Calculated properties

Compound & Symmetry & Method & Result & experiment \\
\hline
C8H7Cl4N2O2 & P21/m & r²SCAN+rVV10 & mean Bader basin volume (C) 8.3 Å³; mean Bader basin volume (H) 3.6 Å³; mean Bader basin volume (O) 15.2 Å³; mean Bader basin volume (N) 17.8 Å³; mean Bader basin volume (Cl) 26.6 Å³ & - \\
Nb2Cr4Ge3C3 & C2/c & r2SCAN & states at the Fermi level 0.51 per eV per atom & - \\
ZrPtZn & Pnma & r2SCAN & volume 17.4 Å³/atom & - \\
Cs2SrTiCl6 & Fm-3m & r²SCAN+U+rVV10 shifted to the HSE06 gap & onset of direct absorption at 10 per μm 6.34 eV; direct absorption at 589 nm 0.00 per μm; efficiency of an ideal solar cell 0.5 μm thick by direct absorption 1.1 % & - \\
HfZrRh & P4/mmm & r2SCAN & electrons per atom (filled shells, Hf 5d) 2.9; band centre from the Fermi level (filled shells, Hf 5d) -1.99 eV; electrons per atom (filled shells, Zr 4d) 3.0; band centre from the Fermi level (filled shells, Zr 4d) -1.86 eV; electrons per atom (filled shells, Rh 4d) 8.3; band centre from the Fermi level (filled shells, Rh 4d) -3.09 eV & - \\
La3YAl8 & R3m & r2SCAN & plasma frequency 3.00 eV; rms Fermi velocity 3.23 ×10⁵ m/s; resistivity times mean free path 19.9 ×10⁻¹⁶ Ω m²; lowest plasma frequency 2.91 eV; highest plasma frequency 3.04 eV; resistivity times mean free path along best axis 19.3 ×10⁻¹⁶ Ω m² & - \\
Fe2Co3Ge & P-3m1 & r2SCAN & shear modulus 108 GPa; Young's modulus 276 GPa; Poisson ratio 0.28; density 8.61 g/cm³; hydrostatic bulk modulus 206 GPa; universal anisotropy index 0.55 & - \\
Li4Y3AsS8 & R-3m & r2SCAN & energy above hull 39 meV/atom; cohesive energy 4.55 eV/atom; density 3.28 g/cm³ & - \\
Y2PdAl3 & P63/mmc & r2SCAN & electrons per atom (filled shells, Y 4d) 2.1; band centre from the Fermi level (filled shells, Y 4d) -2.05 eV; electrons per atom (filled shells, Pd 4d) 9.3; band centre from the Fermi level (filled shells, Pd 4d) -3.61 eV; electrons per atom (filled shells, Al 3p) 2.3; band centre from the Fermi level (filled shells, Al 3p) -2.93 eV & - \\
Li3LaNp2S6 & C2/m & r2SCAN & nearest neighbours (Li–S) 2.70 Å; nearest neighbours (Np–S) 2.81 Å; nearest neighbours (La–S) 2.87 Å & - \\
Tl3PuBr6 & P2_1/c & r²SCAN+U & energy above hull 22 meV/atom; density 5.97 g/cm³ & - \\
RbNp2Cl8 & P-1 & r²SCAN+U & plasma frequency 0.38 eV; rms Fermi velocity 0.62 ×10⁵ m/s; resistivity times mean free path 226 ×10⁻¹⁶ Ω m²; lowest plasma frequency 0.15 eV; highest plasma frequency 0.62 eV; resistivity times mean free path along best axis 89.4 ×10⁻¹⁶ Ω m² & - \\
La4CBi2 & I4/mmm & r²SCAN+rVV10 & mean Bader basin volume (La) 25.6 Å³; mean Bader basin volume (C) 17.0 Å³; mean Bader basin volume (Bi) 50.8 Å³ & - \\
Ba2LuCu3O6 & P4/mmm & r2SCAN & volume 14.5 Å³/atom & volume = 14.55 Å³/atom (diffraction) \\
Cs2BaOs3O12 & R-3m & r2SCAN & mean Bader charge (Cs) 0.91 e; mean Bader charge (Ba) 1.69 e; mean Bader charge (Os) 2.73 e; mean Bader charge (O) -0.98 e & - \\
Ca3Ga5 & Cmcm & r2SCAN & states at the Fermi level 0.24 per eV per atom & - \\